Benchmark for PdUSe3 (Pnma)

Volume: calculated: DFT (r2SCAN) 22.67 Å³/atom | expt.: 22.22 Å³/atom (diffraction)